Calculated properties

At the RPBE level, Nb2C (space group P-3m1) (remark: the lattice has imaginary phonons at 295 K in one or more functionals) shows an a of 3.152 angstrom and a lattice parameter c of 5.011 angstrom. Experiment gives Nb2C (P-3m1) a = 3.128, c = 4.974 Å (Mo2C type, pseudohexagonal).

According to LDA, Mg/Si co-substituted wurtzite AlN with cation-site fractions of 8.33% Mg and 8.33% Si (film orientation (0001), 0% biaxial strain, Al₄₀Mg₄Si₄N₄₈ simulation cell, one quasi-random structure) (remark: not checked against measurements) has a lattice constant a of 3.094 angstrom and a lattice constant c of 4.953 angstrom.

According to r2SCAN, Hf2CuGe4 (space group Cmcm) (axes c < a < b) has an a of 3.772 angstrom, a unit-cell edge length b of 33.247 angstrom and a lattice parameter c of 3.755 angstrom. Measurements on Hf2CuGe4 (Cmcm) find a = 3.758, b = 32.94, c = 3.749 Å (diffraction, on the paper's own axes).

At the PBEsol level, rutile TiO2 with 2 Al for Ti and 1 O vacancy in 8 formula units (lowest arrangement found, (110) film strained 50% of the way to the lattice of MoO2, space group Cm, the ideal rutile cell's axes a ≤ b) (remark: not checked against measurements) shows an a of 4.638 angstrom, a cell parameter along the b axis of 4.638 angstrom, a lattice parameter c of 2.861 angstrom, a V_cell/Z of 30.77 Å^3 and a largest deviation of α, β or γ from 90° of 0.5 °.

According to r2SCAN, layered hexagonal Al₀.₈₃Sc₀.₁₇N doped with 8.33 cat% La, held flat (zero pressure, one Al₃₆Sc₈La₄N₄₈ SQS) (remark: not checked against measurements) has a lattice constant a of 3.457 angstrom and a lattice constant c of 4.355 angstrom.

At the RPBE level, tetragonal Hf₂Au (space group No. 139) shows an a of 3.274 angstrom and a lattice parameter c of 11.838 angstrom. Measurements on it find a = 3.231, c = 11.606 Å (C11b).

At the r2SCAN level, AlB2-type BaGa₂ shows an a of 4.410 angstrom and a lattice parameter c of 5.139 angstrom. In the lab, BaGa2 (P6/mmm) shows a = 4.432, c = 5.064 Å (AlB2 type).

According to r2SCAN+rVV10, Zn/Si co-substituted wurtzite AlN with cation-site fractions of 16.7% Zn and 16.7% Si (film orientation (0001), +3% biaxial strain, Al₃₂Zn₈Si₈N₄₈ simulation cell, one quasi-random structure) (remark: not checked against measurements) has a lattice constant a of 3.191 angstrom and a lattice constant c of 4.911 angstrom.

According to PBEsol, wurtzite-structure ZnO with 8.33% of its cation sites occupied by Mn (zero pressure, one Zn₄₄Mn₄O₄₈ SQS) (remark: not checked against measurements) has a lattice constant a of 3.237 angstrom and a lattice constant c of 5.229 angstrom.

At the r2SCAN level, polar Pca2₁ ZrO₂ containing La on 6.25% of cation sites together with compensating O-site vacancies on 1.56% of O sites (zero pressure, one Zr₃₀La₂O₆₃ SQS) (remark: not checked against measurements) shows a lattice constant a of 5.317 angstrom, a unit-cell edge b of 5.099 angstrom and a lattice constant c of 5.143 angstrom.

At the r2SCAN level, wurtzite-structure AlN with 16.7% of its cation sites occupied by La (film orientation (0001), -3% biaxial strain, Al₄₀La₈N₄₈ simulation cell, one quasi-random structure) (remark: not checked against measurements) shows a lattice constant a of 3.153 angstrom and a lattice constant c of 5.304 angstrom.

According to r2SCAN+rVV10, AlN (wurtzite, overall cation-site occupancy: Mg 12.5%, Zr 12.5%, dopants in full columns along c) (Al₃₆Mg₆Zr₆N₄₈ periodic cell, no epitaxial constraint, relaxed lattice) (remark: not checked against measurements) has a lattice constant a of 3.210 angstrom and a lattice constant c of 5.003 angstrom.

According to RPBE, CaF2-type NiSi₂ has an a of 5.479 angstrom. In experiments on it, a = 5.406 Å (cubic Fm-3m, diffraction).

According to PBEsol, perovskite SrTiO₃:Hf (1 Hf_Ti per 4 f.u.) ((111) epilayer, in-plane strain ε_∥ = 0%, space group P1, pseudocubic a ≤ b ≤ c) (remark: not checked against measurements; for one orientation of the dopants) has an a of 3.931 angstrom, a cell parameter along the b axis of 3.932 angstrom, a lattice parameter c of 3.966 angstrom, a V_cell/Z of 61.29 Å^3, a mean octahedron–anion–octahedron bond angle of 166.1 ° and a largest deviation of α, β or γ from 90° of 0.3 °.

At the PBEsol level, sphalerite-structure GaN:(Ca,Ti) with 8.33 at.% Ca and 8.33 at.% Ti relative to all cations (zero pressure, one Ga₄₀Ca₄Ti₄N₄₈ SQS) (remark: not checked against measurements) shows a lattice constant a of 4.562 angstrom.

According to r2SCAN, ScRhGe (space group Pnma) (axes b < a < c) has an a of 6.550 angstrom, a unit-cell edge length b of 4.127 angstrom and a lattice parameter c of 7.388 angstrom. In the lab, ScRhGe (Pnma) shows a = 6.511 Å (Guinier powder X-ray diffraction, on the paper's own axes).